Calculated properties

At the DFT (PBE) level, Hf3Si3N8 [P-6, No. 174] (on the lattice of Ge3Si3N8) (remark: without LO-TO splitting) shows a highest zone-center phonon frequency of 1033 cm-1. In the lab, GaTe (layered, C2/m) shows a band gap of 1.66 eV (300 K). At the PBE+D3(BJ) level, epsilon-gallium monotelluride shows a calculated band gap of 0.21 eV. At the DFT (PBE) level, GaAlPSb [Pmm2, No. 25] shows a shear modulus (Hill average) of 37.62 GPa, a Young's modulus (Hill average) of 93.11 GPa, a Poisson's ratio (Hill average) of 0.237, a Vickers hardness (empirical estimate) of 5.681 GPa and a longitudinal speed of sound in a polycrystal of 5.175 km/s. Experimentally, HfSi2 (Cmcm) has a volume of 16.23 Å³/atom (diffraction). At the DFT (PBEsol) level, C49 hafnium disilicide shows a volume of 15.9 Å³/atom. At the DFT (PBE) level, Hg2TeS [P-4m2, No. 115] (remark: without LO-TO splitting) shows a highest zone-center phonon frequency of 196 cm-1. At the DFT (PBE) level, BaSrTi2O6 [I4mm] (remark: doubtful) shows a hole mass (harmonic mean over directions) of 1.183 m_e. According to DFT (PBEsol), a two-dimensional crystal of Al5Ga3Te4Se4 (-1.6% biaxial strain in its plane) has a calculated smallest direct gap of 1.049 eV. At the GW (G0W0@PBEsol) level, Ca2SnGeF8 [P4mm] shows a calculated band gap of 5.82 eV. According to SevenNet-l3i5 (machine-learned potential), BaCaPb2O6 [P4/mmm, No. 123] (remark: without LO-TO splitting) has a highest zone-center phonon frequency of 602 cm-1. Measurements on GaP0.8As0.2 (alloy, F-43m) find a smallest direct gap of 2.44 eV (polycrystal, 1e+17 carriers per cm³, 300 K, electroreflectance). At the DFT (PBE) level, Ga5P4As [Imm2, No. 44] shows a calculated smallest direct gap of 1.216 eV. As measured, CoFe (Pm-3m) has an ordered moment of 2.9 μB (for Fe, ordered alloy, neutron diffraction and magnetometer). According to RPBE, B2 CoFe has a density of states within about 0.2 eV of the Fermi level of 0.576 states/eV per atom, a spin polarisation near the Fermi level of -47.64 % and a largest spin moment on one atom of 2.845 μB. At the DFT (PBE) level, B2 NiMn [Pm-3m, No. 221] (+2% biaxial strain in the (001) plane, other dimensions held) shows a net magnetic moment of 2.24 μB/atom. Measurements on Sn (Fd-3m) find a C11 of 69 GPa (inelastic neutron scattering), a C12 of 29.3 GPa (gray tin) and a C44 of 36.2 GPa (gray tin). Measurements on Sn (tetragonal, I41/amd) find a shear modulus of 18.4 GPa and a Poisson's ratio of 0.33 (298 K). Measurements on Sn (β (tetragonal), I41/amd) find a Young's modulus of 44 GPa. At the DFT (PBE) level, gray tin (elemental tin) shows a shear modulus (Hill average) of 20.50 GPa, a Young's modulus (Hill average) of 51.64 GPa, an elastic constant C11 of 55.03 GPa, an elastic constant C12 of 26.16 GPa, an elastic constant C44 of 25.93 GPa and a Poisson's ratio (Hill average) of 0.260. In the lab, AlCu (C2/m) shows a volume of 14.03 Å³/atom (diffraction). According to PET-MAD-S 1.6 (machine-learned potential), AlCu [R-3m, No. 166] has a volume of 13.4 Å³/atom. According to DFT (PBEsol), TaCrN2 [P4/mmm, No. 123] (+3% biaxial strain in the (001) plane) has a strain normal to the (001) plane of -1.032 %. According to PET-OMat-S (machine-learned potential), ZrSiN2 [Pmmn, No. 59] has a volume of 10.1 Å³/atom. According to SevenNet-0 (machine-learned potential), Pb2InNbO6 [Amm2] (-2% biaxial strain in the (100) plane) has a volume of 14.9 Å³/atom. At the revTPSS level, ScGa2AlN4 [P-42m, No. 111] shows a hole mass (harmonic mean over directions) of 1.614 m_e. At the PET-OMat-S (machine-learned potential) level, Sn2SeTe [R-3m, No. 166] (on the lattice of Pb2SeTe) shows an elastic constant C44 of 27.01 GPa, a Poisson's ratio (Hill average) of 0.266, a longitudinal speed of sound in a polycrystal of 3.107 km/s, a transverse speed of sound in a polycrystal of 1.755 km/s and an elastic Debye temperature of 181.9 K. According to DFT (PBE), YVO3 [P63/mmc, No. 194] (remark: doubtful: it includes the strain energy of another functional's geometry) has an energy relative to the Pnma structure of 92.25 meV/atom. According to rev-vdW-DF2, MoSnS2Te2 [P-6m2, No. 187] has a density of 6.254 g/cm³, a mean distance to the nearest neighbour of 2.687 Å, a lattice constant a of 3.582 Å, a lattice constant c of 12.76 Å and a mean distance from the Mo site to its 6 nearest neighbours of 2.739 Å. According to vdW-DF-cx, Hf3SnSe8 [C2/m, No. 12] has a formation energy of -0.99 eV/atom. At the DFT (PBEsol) level, YAl5N6 [P3m1, No. 156] shows a volume of 11.5 Å³/atom. As measured, unstrained C (diamond, Fd-3m) has a band gap of 5.47 eV (300 K). According to DFT (PBEsol), C [Fd-3m] (-1% uniaxial strain along [110]) has a calculated band gap of 3.94 eV.